SnPt2U (space group P6_3/mmc, No. 194), +0.8% biaxial strain in the (0001) plane by PBEsol+SOC (remark: doubtful) => magnetic moment 0.14 Bohr magnetons per atom
BiIn2Se (space group P4/mmm, No. 123) by GAM => formation energy from the elements 0.01 eV atom⁻¹
Re2Ba6N6O (space group R-3, No. 148), +1.6% biaxial strain in the (0001) plane by SOGGA => DOS within ~0.4 eV of EF 0.548 states/eV per atom, highest spin moment of any atom 0.000 μ_B
YKO2 (space group P6_3/mmc, No. 194), at 10 GPa by rSCAN => computed min. direct gap 4.873 eV
SnGe3Se3Te (space group Amm2, No. 38) by r2SCAN0 => lowest photon energy hν with α ≥ 10 μm⁻¹ 1.442 eV, reflectance at 589 nm 62.33 %, n(589 nm) 6.856, optical extinction coefficient at a wavelength of 589 nm 3.330, n(193 nm) 1.002, optical extinction coefficient at a wavelength of 193 nm 2.091
2H-TaS2 (space group P6_3/mmc, No. 194), +0.5% biaxial strain in the (0001) plane by rVV10 => V/N 20.0 Å^3/atom [expt.: unstrained TaS2 (P63/mmc): volume = 19.18 Å³/atom (diffraction)]
TiSrBaSe4 (space group P2_1/m, No. 11) by LAK => computed min. direct gap 2.249 eV
AlMn (space group Pm-3m, No. 221), +2.4% biaxial strain in the (001) plane by hybrid DFT (HSE06) (remark: doubtful) => V/N 15.1 Å^3/atom
MoIr3 (space group P63/mmc), -1% biaxial strain in the (0001) plane by DFT (PBEsol) (remark: doubtful: the average over energy may be far from the value at the Fermi level itself, and can even change the other way) => DOS within ~0.2 eV of EF 0.571 states/eV per atom
UBa2P2O10 (space group C2/m, No. 12), +2.25% biaxial strain in the (100) plane by PET-MAD-S 1.6 (machine-learned potential) => total energy per atom referenced to zero strain 4.056 meV atom⁻¹, average in-plane stress (tensile positive) 1.756 GPa
In2AgNi2Pd (space group Cmmm, No. 65) by DFT (r2SCAN) => formation energy from the elements -0.07 eV atom⁻¹
monoclinic NbAlO4, +1.6% uniaxial strain along [010] by PET-OMat-S (machine-learned potential) => total energy per atom referenced to zero strain 2.254 meV atom⁻¹, σ (uniaxial, tension positive) 3.776 GPa
RhPtAgAl (space group F-43m), at 5 GPa by DFT-LDA => V/N 14.2 Å^3/atom
Ga2SrO4 (space group Pnma, No. 62), on the lattice of CaGa2O4 by evGW0@r2SCAN => computed min. direct gap 5.761 eV
BiSnAg2Au (space group P3m1, No. 156), on the lattice of AuIn2SnBi by SCAN+rVV10 => DOS within ~0.2 eV of EF 0.446 states/eV per atom
Pd3V (space group P6_3/mmc, No. 194) by SevenNet-0 (machine-learned potential) => V/N 14.8 Å^3/atom [expt.: Pd3V (I4/mmm): volume = 14.34 Å³/atom (diffraction)]
Ni3Pt4 (space group R3, No. 146), spins alternating (0001) planes by hybrid DFT (HSE06) => V/N 14.1 Å^3/atom
ordered In0.75Ga0.25S (space group Cm, No. 8), +2% biaxial strain in the (100) plane, other dimensions held by HSE06+D3(BJ) => computed energy band gap 1.40 eV
Zn2K2Rb2SiGe (space group Cm, No. 8), Cm order with 50% unlike pairs by DFT (r2SCAN) => E − E(Amm2 ordering) 0.015 meV atom⁻¹
GeC (space group P6_3/mmc, No. 194) by PET-MAD-S 1.6 (machine-learned potential) (remark: doubtful: it includes the strain energy of another functional's geometry) => formation energy from the elements 0.78 eV atom⁻¹
Sc4SeSTe4 (space group Pm, No. 6) by rev-vdW-DF2 => directionally averaged hole effective mass (harmonic mean) 0.243 m_0
TlUF6 (space group R-3) by DFT (r2SCAN) (remark: doubtful; without LO-TO splitting) => highest phonon wavenumber at q = 0 (without LO–TO splitting) 591 cm-1
TaVS4 (space group P-1, No. 2) by MACE-MPA-0 (machine-learned potential) => Voigt–Reuss–Hill shear modulus 43.02 GPa, VRH Young's modulus 103.1 GPa, maximum zone-centre phonon frequency ω_max of the modelled cell 398.6 cm-1, E − E(P2/c ordering) 5.047 meV atom⁻¹, Voigt-Reuss-Hill Poisson ratio ν_VRH 0.198, longitudinal sound velocity vl (polycrystalline) 4.643 km/s
SrCF (space group C2/m, No. 12) by DFT (PBEsol) => V/N 17.3 Å^3/atom